* RuAl3 [P6_3/mmc], +1% biaxial strain in the (11-20) plane: MACE-MPA-0 (machine-learned potential) atomic volume 15 Å³ per atom
* SrB2PbO6 [R-3], +3% biaxial strain in the (0001) plane: DFT (PBEsol) atomic volume 13 Å³ per atom
* NbWGe2Si2 [C2/m], -0.8% biaxial strain in the (001) plane: r2SCAN meta-GGA atomic volume 15 Å³ per atom
* GdY3Cu2O8 [Amm2]: DFT (PBEsol) atomic volume 12 Å³ per atom
* fcc palladium, -1.5% biaxial strain in the (111) plane: DFT (PBEsol) atomic volume 14 Å³ per atom [lab value: unstrained Pd (Fm-3m): volume 14.75 Å³/atom (diffraction)]
* Cs3NaNb4O12 [Im-3m]: r2SCAN meta-GGA atomic volume 14 Å³ per atom
* Pb2CdSnS4 [P4/mmm]: r2SCAN meta-GGA atomic volume 25 Å³ per atom
* LiAgIn2Se4 [I-4], -1% biaxial strain in the (100) plane: HSE06 hybrid DFT atomic volume 27 Å³ per atom
* Pd3NiGe4 [Pm]: DFT (PBEsol) atomic volume 15 Å³ per atom
* CsCl-type strontium monoxide: r2SCAN meta-GGA atomic volume 15 Å³ per atom [lab value: SrO (Fm-3m): volume 14.99 Å³/atom (diffraction)]
* Cu3VSSe3 [R3m]: PET-OMat-S+D3(BJ) (machine-learned potential) atomic volume 20 Å³ per atom
* InCuO [Cmme], at 2.5 GPa: optB88-vdW atomic volume 16 Å³ per atom
* SnSi2 [I4/mmm]: GFN1-xTB (tight binding) atomic volume 17 Å³ per atom
* Mo2Rh3Co3 [Amm2]: DFT (PBEsol) atomic volume 13 Å³ per atom
* cubic mercury(II) telluride [F-43m]: WC atomic volume 35 Å³ per atom [lab value: volume 33.50 Å³/atom (diffraction)]
* DyPtSb [I-4m2], at 3 GPa: MACE-MPA-0 (machine-learned potential) atomic volume 23 Å³ per atom
* Ti3PtS8 [R-3m], at 4.5 GPa: rev-vdW-DF2 atomic volume 18 Å³ per atom
* Ti2CrCoPt2Al2 [Pmmm], +1.5% uniaxial strain along [100]: DFT (PBEsol) atomic volume 14 Å³ per atom
* CrAu3 [P6_3/mmc], spins parallel: BLYP atomic volume 19 Å³ per atom
* Mo2V2C3 [R3m]: DFT (PBEsol) atomic volume 10 Å³ per atom
* C7H8O2Te [P-1], +1.5% uniaxial strain along [010]: rVV10 atomic volume 11 Å³ per atom
* Mg2CuGaSe4 [I-4]: r2SCAN meta-GGA atomic volume 24 Å³ per atom
* SrLi4Ge3 [P4/mmm]: r2SCAN+D3(BJ) atomic volume 20 Å³ per atom
* Ca2HgO3 [P-3m1]: DFT (PBEsol) atomic volume 14 Å³ per atom
* Ti3Rh [Cmcm]: r2SCAN meta-GGA atomic volume 16 Å³ per atom
* WMo2Ru3 [P-6m2]: DFT (PBEsol) atomic volume 14 Å³ per atom
* CdHgSe2 [P4/mmm]: DFT-LDA atomic volume 22 Å³ per atom
* skippenite (Bi2Se2Te) [R-3m], +1.5% biaxial strain in the (11-20) plane: HSE06+D3 atomic volume 32 Å³ per atom [lab value: unstrained Bi2Se2Te (R-3m): volume 29.43 Å³/atom (diffraction)]
* Ni2In3 [P-3m1]: SG4 atomic volume 17 Å³ per atom [lab value: volume 17.65 Å³/atom (diffraction)]
* B2 MnNi [Pm-3m]: MEAM (force field) atomic volume 12 Å³ per atom [lab value: volume 13.23 Å³/atom (diffraction)]
* gamma-nitrogen (N), at 4 GPa: HSE06+D3 atomic volume 15 Å³ per atom
* Hf2TiVO8 [Pmm2], at 3 GPa: r2SCAN meta-GGA atomic volume 12 Å³ per atom